First-principles data

compound  symmetry  case  expt.  method  remark  result
rhombohedral Ti$_2$CoPtSi$_2$  R3m  -  -  PET-OMat-S (machine-learned potential)  -  c$_{11}$ 199.9 GPa; c$_{12}$ 103.4 GPa; c$_{13}$ 126.0 GPa; c$_{33}$ 181.9 GPa; c$_{44}$ -44.18 GPa
α-B  -  uniaxially strained by -1.6% along [11$\bar{2}$0]  unstrained B (R-3m): volume = 7.32 Å³/atom (diffraction)  r2SCAN  -  average volume per atom 7.1 Å3/atom
tetragonal AgCu  P4/mmm  uniaxially strained by -2.25% along [110]  -  r2SCAN  -  average transverse strain 0.926 %
cubic perovskite BaSiO$_3$  -  -  -  rigid-ion Morse (force field)  -  bulk modulus 199 GPa
rhombohedral SmAlH$_6$  R$\bar{3}$m  -  -  r2SCAN  -  E$_f$ -0.32 eV/atom
orthorhombic TiMoGe  Pnma  uniaxially strained by +2% along [010]  -  TASK  -  DOS within ~0.4 eV of E$_F$ 0.454 states/eV per atom
CeAu2In  Fm-3m  -  -  AM05  -  E$_f$ -0.60 eV/atom
ScZrNO2  Imma  -  -  HSE06  -  strong optical absorption onset E$_{onset}$ at 10 μm⁻¹ 3.421 eV; spectral reflectance at 589 nm 18.59 %; refractive index at 589 nm 2.511; imaginary refractive index (589 nm) 0.097; refractive index at 193 nm 1.939; imaginary refractive index (193 nm) 1.238
tetragonal Cu$_8$Ga  I4/mmm  -  -  PET-OMat-S (machine-learned potential)  -  G$_H$ 45.25 GPa; aggregate Young's modulus Y (VRH) 122.0 GPa; c$_{11}$ 214.7 GPa; c$_{12}$ 71.76 GPa; c$_{13}$ 117.4 GPa; c$_{33}$ 165.9 GPa
Hf$_2$TlC MAX phase  -  +3% strain along the [0001] axis, no transverse cell relaxation  -  PBEsol  -  DOS within ~0.2 eV of E$_F$ 0.242 states/eV per atom; strain-induced change in total energy 10.26 meV/atom; axial stress under uniaxial loading (tensile positive) 6.837 GPa
tetragonal ScB$_4$P$_5$  I$\bar{4}$  -  -  PET-MAD-S 1.6+D3(BJ) (machine-learned potential)  -  bulk modulus 122 GPa
tetragonal Hf$_4$AgIn$_3$  I4/mmm  -  -  r2SCAN  -  DOS within ~0.2 eV of E$_F$ 0.683 states/eV per atom
Au5Cu3  I4mm  -  -  EAM (force field)  -  bulk modulus 146 GPa
rhombohedral Y$_4$Ni$_2$ZnGa  R$\bar{3}$m  -  -  r2SCAN+rVV10  -  E$_f$ -0.41 eV/atom
monoclinic LaY$_3$Si$_4$  Cm  Cm site ordering, fraction of unlike pairs = 44%  -  r2SCAN+D3(BJ)  -  DOS within ~0.4 eV of E$_F$ 0.563 states/eV per atom; total energy minus that of the Amm2 configuration in which 39% of pairs are unlike -7.817 meV/atom
hexagonal Pt$_2$In  P6$_3$/mmc  -  -  rev-vdW-DF2  -  DOS within ~0.2 eV of E$_F$ 0.294 states/eV per atom
monoclinic Na$_2$HgSiS$_3$Se  Cm  -  -  BEEF-vdW  -  average volume per atom 24.7 Å3/atom
orthorhombic PtO$_2$F  C222$_1$  -  -  HSE06  doubtful: it relaxed to a cell whose proportions differ from the given one's by over 8%  E$_f$ -0.27 eV/atom
orthorhombic MoP$_2$  Cmc2$_1$  -  -  r2SCAN+D3(BJ)  -  DOS within ~0.2 eV of E$_F$ 0.156 states/eV per atom
orthorhombic VO$_2$  Cmcm  (001) in-plane biaxial strain of +2.25%  -  r2SCAN  -  maximum first-shell bond length around vanadium 2.014 angstrom
tetragonal Hf$_4$NbC$_4$  I4/m  (001) in-plane biaxial strain of -1%  -  r2SCAN  -  DOS within ~0.2 eV of E$_F$ 0.443 states/eV per atom; strain-induced change in total energy 3.894 meV/atom; mean in-plane stress σ$_∥$ (positive = tensile) -4.440 GPa
trigonal InGa$_7$Se$_5$S$_3$  P3m1  -  -  PET-MAD-S 1.6+D3(BJ) (machine-learned potential)  -  lowest zone-centre optic mode frequency (negative when imaginary) 13.84 cm-1
cubic Ba$_2$MoWO$_6$  Fm$\bar{3}$m  -  -  MS2  doubtful: the cell isn't fully relaxed  E$_f$ -2.56 eV/atom
trigonal Sc$_2$Se  P$\bar{3}$m1  -  -  HSE06  doubtful: it includes the strain energy of another functional's geometry  E$_f$ -1.10 eV/atom
triclinic SnGe$_2$C$_3$Si$_2$  P1  (001) in-plane biaxial strain of -1.2%  -  PET-OMat-S (machine-learned potential)  -  average volume per atom 14.4 Å3/atom
CaTiP2O8  C2/m  -  -  PBEsol  -  average volume per atom 12.2 Å3/atom
tetragonal YAlTa$_2$O$_8$  I$\bar{4}$  -  -  MACE-MPA-0 (machine-learned potential)  -  average volume per atom 11.1 Å3/atom
tetragonal Sc$_2$FeAl$_4$Si$_2$  I4/mmm  -  -  HSEsol  -  lowest zone-centre optic mode frequency (negative when imaginary) 123.3 cm-1
Sr3SiH2  Cmcm  -  -  r2SCAN+rVV10  -  electron band mass 0.25 m_e
triclinic ScAu$_3$O$_6$  P$\bar{1}$  -  -  r2SCAN  -  G$_H$ 39.99 GPa; aggregate Young's modulus Y (VRH) 107.7 GPa; Poisson's ratio (Voigt–Reuss–Hill average) 0.347; polycrystalline P-wave velocity 4.358 km/s; transverse sound velocity v$_t$ of the polycrystalline aggregate 2.112 km/s
tetragonal AgSc$_4$AlSe$_8$  P$\bar{4}$2m  +2.4% strain along the [100] axis, no transverse cell relaxation  -  DD-r2SCANH  doubtful: the step to a band edge, which was taken from another method's bands, may not hold here  calculated energy band gap 2.96 eV
rhombohedral BiFeO$_3$  R3c  +5.4% shear deformation between [1$\bar{1}$00] and [11$\bar{2}$0]  -  r2SCAN  -  electron band mass 3.83 m_e